Calculated properties

With r2SCAN+U, we obtain for ordered W0.5Mo0.5O3 in P-1, triclinic a magnetic moment of 0.00 Bohr magnetons per atom.
With PBEsol, with the gap widened to HSE06's, we obtain for LiAlC in Pnma, orthorhombic (carriers: electrons) a high-frequency dielectric constant with the band gap corrected to the HSE06 value of 6.6 and a static dielectric constant with the band gap corrected to the HSE06 value of 12.3.
Calculations on the NaPtRhO4 (1 1 0) surface in Imma, orthorhombic with r2SCAN yield a specific surface energy of 1.32 J m⁻².
With r2SCAN+D4, we obtain for BiHgSbS4 in C2/m, monoclinic a formation energy from the elements of -0.35 eV/atom.
Calculations on WSeS in P-3m1 with Boltzmann equation in r2SCAN+D4 yield a relative coherence contribution to the lattice thermal conductivity at 300 K (BTE, r2SCAN) of 0.00 %, an average κL at 300 K (BTE, r2SCAN) of 55.04 W/(m K), a mean fractional phonon linewidth ⟨Γ/ω⟩ at T = 300 K from vdW-corrected r²SCAN of 0.2 %, a 300 K lattice thermal conductivity (LTC) in the lowest-κ direction from r2SCAN Boltzmann transport calculations of 1.86 W/(m K) and a r2SCAN+rVV10 anisotropy ratio (max/min) of the lattice thermal conductivity at 300 K of 43.9.
With HSE06, we obtain for AlSbO4 in I41md, tetragonal a theoretical direct band gap of 3.46 eV.
Calculations on the B8AsP (10-11) surface in R3m, rhombohedral with r2SCAN+rVV10 (remark: may be polar) yield a specific surface energy of 2.58 J m⁻².
Calculations on CsRb4GeAs3 in Pnma, orthorhombic with HSE06 yield a magnetic moment of 0.00 Bohr magnetons per atom.
Calculations on TaCo4Ga3 in P4/mmm, tetragonal with r2SCAN yield a mass density of 10.46 g cm⁻³, an E_hull (compound itself excluded from the hull) of 19 meV atom⁻¹, a crystal binding energy relative to isolated atoms of 4.68 eV/atom and a N(EF) of 0.38 per eV per atom.
Calculations on NH4Na2Tl3Be2InAlF14 in P1 (gap: G0W0) with the Bethe-Salpeter equation (on r2SCAN's bands, from G0W0's gap) yield a theoretical first bright exciton energy (based on the G0W0 gap) of 5.83 eV.
With r2SCAN, we obtain for Ti2Cu3 in I4/mmm, tetragonal a volume of 13.6 Å^3/atom. In experiments on it, the volume is 13.77 Å³/atom (diffraction).
With r2SCAN, we obtain for Sm2O2(O2) in P-3m1, trigonal (remark: 4f moments left out) a magnetic moment of 0.00 Bohr magnetons per atom.
With r2SCAN, we obtain for FeGa2N3 in Pmn21, orthorhombic a magnetic moment of 0.00 Bohr magnetons per atom.
Calculations on Li3SnGe2 in Cmcm, orthorhombic (compare: mixture) with LDA against the same mixture relaxed again yield a LDA energy relative to the mixture of competing phases of 71 meV atom⁻¹.
Calculations on Hf2Ru4CdTe in I41/amd, tetragonal with PBEsol yield a volume of 16.1 Å^3/atom.
Calculations on CaMg2Bi2 in R-3m, rhombohedral (carriers: holes, per-atom: 0.1) with r2SCAN yield a superconducting critical temperature Tc at a hole concentration of 0.1 per atom in r2SCAN of 0.0 K, a Tc (anisotropic, r2SCAN, 0.1 holes/atom) of 0.1 K, a λ (r2SCAN, 0.1 holes/atom) of 0.36 and an ω_log (r2SCAN, 0.1 holes/atom) of 5.6 meV.
Calculations on CsNa2Mo3O6 in P-3m1, trigonal with r2SCAN+U yield a magnetic moment of 0.00 Bohr magnetons per atom.
With r2SCAN, we obtain for MnGe2O5 in Pnma, orthorhombic (temperature: 300) a four-phonon scattering fraction for heat-carrying modes at 300 K from the Boltzmann transport equation with r2SCAN of 9.2 % and a κ-weighted median phonon MFP (r2SCAN, BTE, 300 K) of 12.5 nm.
With the bands' velocities (r2SCAN, with PBEsol's spin-orbit correction), we obtain for Ti4RuOs3 in R-3m, rhombohedral a r2SCAN plasma frequency of 3.53 eV.
With r2SCAN+rVV10, we obtain for rhombohedral PbZrO3 in R3m, rhombohedral a formation energy from the elements of -2.76 eV/atom.
With HSE06, we obtain for ReGaSi in P4/nmm a theoretical direct band gap of 1.29 eV.
With strained cells' stresses (r2SCAN+rVV10), we obtain for CuAuAs2Te2 in Cc, monoclinic (temperature: 600, bands: hse06, carriers: electrons, doping: 19) a longitudinal modulus used as AMSET input of 61 GPa.
With Boltzmann equation in r2SCAN, we obtain for ScO2 in C2/m, monoclinic a relative coherence contribution to the lattice thermal conductivity at 300 K (BTE, r2SCAN) of 1.03 %, a max-to-min anisotropy ratio of the phonon thermal conductivity at 300 K from r²SCAN BTE calculations of 1.18, a 300 K lattice thermal conductivity (LTC) in the lowest-κ direction from r2SCAN Boltzmann transport calculations of 22.35 W/(m K), an average phonon broadening relative to mode frequency at 300 K from the BTE with the r2SCAN functional of 0.84 % and an average lattice thermal conductivity at 300 K (r2SCAN) of 24.4 W/(m K).
Calculations on BeGeN2 in Pna21, orthorhombic with evGW0 from r2SCAN yield an evGW0 direct band gap of 5.72 eV. In experiments on BeGeN2 (Pmc21), the band gap is 4.9 eV (powder, diffuse reflectance).
With r2SCAN, we obtain for the (32-3) surface of Ga4Al5BiSb6As2 in P1 a specific surface energy of 0.61 J m⁻².
With PBEsol, we obtain for C14 MoBe2 an ω_log of 37.9 meV, a defect-free London length λL of 59 nm, a ξ0 (clean limit) of 1318 nm and a λ × mean-squared phonon energy of 816 meV².
With r2SCAN, we obtain for Ti2TaWC4 in P2/m, monoclinic a rigidity modulus of 222 GPa and an E of 537 GPa.
Calculations on ordered Mg0.5Hg0.5As2 in F222, orthorhombic with r2SCAN yield a volume of 25.1 Å^3/atom.
With r2SCAN+rVV10, we obtain for ScSI in Pmmn, orthorhombic a bulk elastic modulus of 25 GPa.
With r2SCAN, we obtain for the (111) surface of In3SnO6 in Ia-3 an electron work function of 3.92 eV.
Calculations on B2P2O7F2 in P-3 with G0W0@r2SCAN yield a theoretical smallest direct gap from G0W0 with spin-orbit coupling of 10.74 eV and a theoretical minimum direct gap minus fundamental gap from G0W0 with spin-orbit coupling of 0.13 eV.
Calculations on LaIr2CdBi2 in P-4m2, tetragonal with PBEsol yield a bulk elastic modulus of 100 GPa.